{"formula": "SrGe2P2", "sg": "R-3m, #166", "case": "+0.75% strain applied along the [0001] axis", "xc": "r2SCAN+rVV10", "calculated band gap [eV]": 0.00}
{"formula": "C6H10INO2", "sg": "P-1, #2", "xc": "DD-r2SCANH", "calculated band gap [eV]": 6.66}
{"formula": "Ni2B (dinickel boride)", "sg": "I4/mcm, #140", "case": "-0.5% strain applied along the [001] axis", "xc": "hybrid DFT (HSE06)", "calculated band gap [eV]": 0.00, "observed": "unstrained Ni2B (I4/mcm): band gap = 0 eV (metallic, no gap)"}
{"formula": "CuAgPtNiAl4", "sg": "Pmmm, #47", "xc": "hybrid DFT (HSE06)", "calculated band gap [eV]": 0.00}
{"formula": "Cu2AuInTiSe4", "sg": "P-42m, #111", "xc": "vdW-DF-cx", "calculated band gap [eV]": 1.11}
{"formula": "ZrO2 (zirconium dioxide)", "sg": "Pbcn, #60", "xc": "DD-RSH-CAM", "calculated band gap [eV]": 7.01, "observed": "ZrO2 (phase not stated): band gap = 5.8 eV (indirect)"}
{"formula": "Ti5Co6Ni", "sg": "Immm, #71", "case": "shear strain of +1.5% between the [010] and [100] directions", "xc": "DFT (PBEsol)", "calculated band gap [eV]": 0.00}
{"formula": "ordered AgAl0.25Ga0.75S2", "sg": "C2, #5", "xc": "N12-SX", "calculated band gap [eV]": 2.51}
{"formula": "Cr2OSBr2", "sg": "Pmmn", "case": "at 1 GPa", "xc": "HISS", "calculated band gap [eV]": 2.68}
{"formula": "BaFeCoP2", "sg": "C2, #5", "xc": "DFT (LDA)", "calculated band gap [eV]": 0.00}
{"formula": "wolframite-type NiMoO4", "sg": "P2/c", "case": "+1.6% uniaxial strain along [010]", "xc": "PBEsol+U", "calculated band gap [eV]": 1.86, "observed": "unstrained NiMoO4 (P2/c): band gap = 1.7 eV (polycrystal, 295 K, optical reflectance edge)"}
{"formula": "LiCaLuF6", "sg": "P3, #143", "xc": "hybrid DFT (HSE06)", "calculated band gap [eV]": 10.26}
{"formula": "Pb3O4", "sg": "Pbam", "case": "+0.5% uniaxial strain along [100]", "xc": "DFT (r2SCAN)", "calculated band gap [eV]": 1.36, "observed": "unstrained Pb3O4 (red lead, P42/mbc): band gap = 2.25 eV"}
{"formula": "Ti2NbAl", "sg": "P4/mmm", "xc": "DFT (r2SCAN)", "calculated band gap [eV]": 0.00}
{"formula": "SiCl3", "sg": "R-3", "case": "-2.4% biaxial strain in the (0001) plane", "xc": "HSE12", "calculated band gap [eV]": 6.77}
{"formula": "ordered La2Ni2GeAs0.5P0.5", "sg": "Imm2, #44", "xc": "DFT (r2SCAN)", "calculated band gap [eV]": 0.00}
{"formula": "Zr2HgGa", "sg": "P4/mmm", "case": "on the lattice of Zr2HgAl", "xc": "TM", "calculated band gap [eV]": 0.00}
{"formula": "ordered Ga0.625Al0.375N", "sg": "Amm2, #38", "xc": "DFT (PBEsol)", "calculated band gap [eV]": 2.45}
{"formula": "GdPd2In3", "sg": "P6/mmm, #191", "xc": "hybrid DFT (HSE06)", "calculated band gap [eV]": 0.00}
{"formula": "Au2CdTe2", "sg": "P21/m, #11", "case": "in the In2CdTe2 lattice", "xc": "hybrid DFT (HSE06)", "calculated band gap [eV]": 0.00}
{"formula": "Cs2SCl2Br4", "sg": "I4/mmm, #139", "xc": "TASK", "calculated band gap [eV]": 2.47}
{"formula": "NbVSi3C5", "sg": "P3m1, #156", "xc": "vdW-DF-C09", "calculated band gap [eV]": 0.00}
{"formula": "CaPbTl2Se2I2", "sg": "R3m", "xc": "hybrid DFT (HSE06)", "calculated band gap [eV]": 1.64}
{"formula": "BaSrBi4O8", "sg": "Cm", "xc": "RS-DDH", "calculated band gap [eV]": 4.14}